Calculated properties

r²SCAN gives a rhombohedral InZnPS(11-20) slab (space group #160) (terminated by InZnPS over InZnPS, from the bulk band edges) an ionization energy of 5.42 eV. When SnZnP2 (I-42d) is measured, the ionisation energy is 5.2 eV. r²SCAN gives an ordered chalcopyrite SnZnP2(101) slab (terminated by half a plane of P over Zn, from the bulk band edges) an ionization energy of 4.96 eV. HSE06 predicts that the Ta self-interstitial (Ta_{i}) in monoclinic GeTa2O6 (space group #9) (remark: further charges may be stable) has a transition level above valence band (+5/+3) of 2.05 eV, a transition level below conduction band (+5/+3) of 1.24 eV, a transition level above valence band (+3/+2) of 2.40 eV, a transition level below conduction band (+3/+2) of 0.90 eV, a transition level above valence band (+2/+1) of 2.72 eV and a transition level below conduction band (+2/+1) of 0.58 eV. HSE06 predicts that a triclinic Sn4TiO10(012) slab (space group #2) (terminated by 5 O over Ti2Sn3, from the bulk band edges) has an electron affinity of 5.21 eV. HSE06 predicts that a Pt monovacancy (V_{Pt}) in cubic PtNa2H6 (space group #225) (remark: further charges may be stable) has a transition level above valence band (+2/0) of 3.48 eV and a transition level below conduction band (+2/0) of 1.12 eV. r²SCAN predicts that a random alloy of Ba0.7Ca1.3CuO3 (space group Immm) has a mean sizes of spin moments in atomic spheres (Cu) of 0.45 μB. r²SCAN gives an orthorhombic BiMg2O6P(010) slab (space group #63) (terminated by half a plane of O over BiMg2) a calculated gap at face of 1.94 eV. HSE06 gives an O–vacancy defect pair (O_{N}–V_{N}) in sinoite (Si2N2O) (remark: O_N–v_N(+4) can rearrange into a lower defect; O_N–v_N(+4) may not be converged; at or just beyond a band edge in HSE06) a transition level above valence band (+4/+2) of -0.20 eV and a transition level below conduction band (+4/+2) of 6.80 eV. r2SCAN+rVV10 predicts that a substitutionally disordered alloy of PbTeS (51.4% S) (space group #225) has a volume of 30.2 Å³/atom. HSE06 gives Zn vacancy in Zn2SeS (space group P3m1) (site 1a at 0 0 0) a transition level above valence band (+2/0) of 0.29 eV, a transition level below conduction band (+2/0) of 2.37 eV, a transition level above valence band (0/-1) of 0.46 eV, a transition level below conduction band (0/-1) of 2.20 eV, a transition level above valence band (-1/-2) of 0.62 eV and a transition level below conduction band (-1/-2) of 2.04 eV. r2SCAN+U gives the (100) surface of K2NiZr2F12·6H2O (space group P21/c) (ending in F over H) a calculated gap at face of 5.16 eV. r²SCAN predicts that a tetragonal In3Rh4Sc(101) slab (space group #139) (terminated by half a plane of Rh over In, Rh, In, Rh and Sc and, on the other side, terminated by half a plane of Rh over In, Rh and Sc) has a mean surface energy of 1.68 J/m² and a mean tensile surface stress averaged over directions of 2.2 N/m.